DFT results

[r2SCAN] AlB2-type manganese diboride [#191], yttrium atom occupying a manganese lattice site, 1 out of 8: density of states N(E) averaged over approximately EF ± 0.4 eV = 0.229 states/eV per atom, electron spin polarization in an energy window around EF = -0.09 %, net magnetic moment of the simulation cell (spin only) = 2.379 μ_B, largest single-site spin moment (m_max) = 3.452 μ_B
[PBEsol] rhombohedral GeMn3 [R-3m, #166]: density of states N(E) averaged over approximately EF ± 0.4 eV = 1.186 states/eV per atom, electron spin polarization in an energy window around EF = 49.68 %, modulus of rigidity (Hill average) = 69.78 GPa, Young's modulus E in the Hill approximation = 189.0 GPa, elastic stiffness c11 = 246.2 GPa, elastic stiffness c12 = 200.4 GPa
[OFR2] trigonal Hf4S8Te2Zr [P3m1, #156], Zr_{Hf} (q = 0) center (site 4 of 4), 45-atom supercell, referenced to the pure elements (remark: doubtful: it includes the strain energy of another functional's geometry): E_form = -0.1 eV
[vdW-DF3-opt2] SnTi2, film, in (10-10) orientation,, ca. 8 Å thick, outermost tin exchanged for lead: density of states N(E) averaged over approximately EF ± 0.2 eV = 1.206 states/eV per atom
[r2SCAN] triclinic Ag4Al5 [P-1, #2], (100) surface, 4.0 Å thick film: γ_surf = 1.1 J/m^2
[HSE06] tetragonal CaMoO4 [I41/amd, #141], (110) surface, 7.8 Å thick film: theoretical minimum direct energy gap = 5.299 eV [observed: bulk CaMoO4 (I41/a): band gap = 4.76 eV (single crystal, optical absorption edge)]
[LDA] wurtzstannite Cu2S4SnZn, I_{S} center (site 3 of 3), substitution level 1/16 (remark: doubtful): net magnetic moment of the simulation cell (spin only) = 0.000 μ_B, largest single-site spin moment (m_max) = 0.000 μ_B
[r2SCAN+D3(BJ)] monoclinic AcLaRb2Se4 [P2/m, #10], Ba_{La} center, substitution level 1/4: substitution energy = 2.4 eV
[rev-vdW-DF2] tetragonal AsLi2S4Tl [I-42m, #121]: electron band mass = 0.91 m0
[r2SCAN+D3(BJ)] InGeTe [R-3m], Sn substituting for In, 1 in 8: substitution energy = 1.1 eV
[rev-vdW-DF2] tetragonal GeScSe [P4/nmm, #129] (remark: doubtful: it includes the strain energy of another functional's geometry): formation enthalpy = -1.1 eV/atom
[rVV10] monoclinic Cl4OOsTl [C2/m, #12]: lowest ω_opt(Γ) (< 0 if imaginary) = 40.28 cm^-1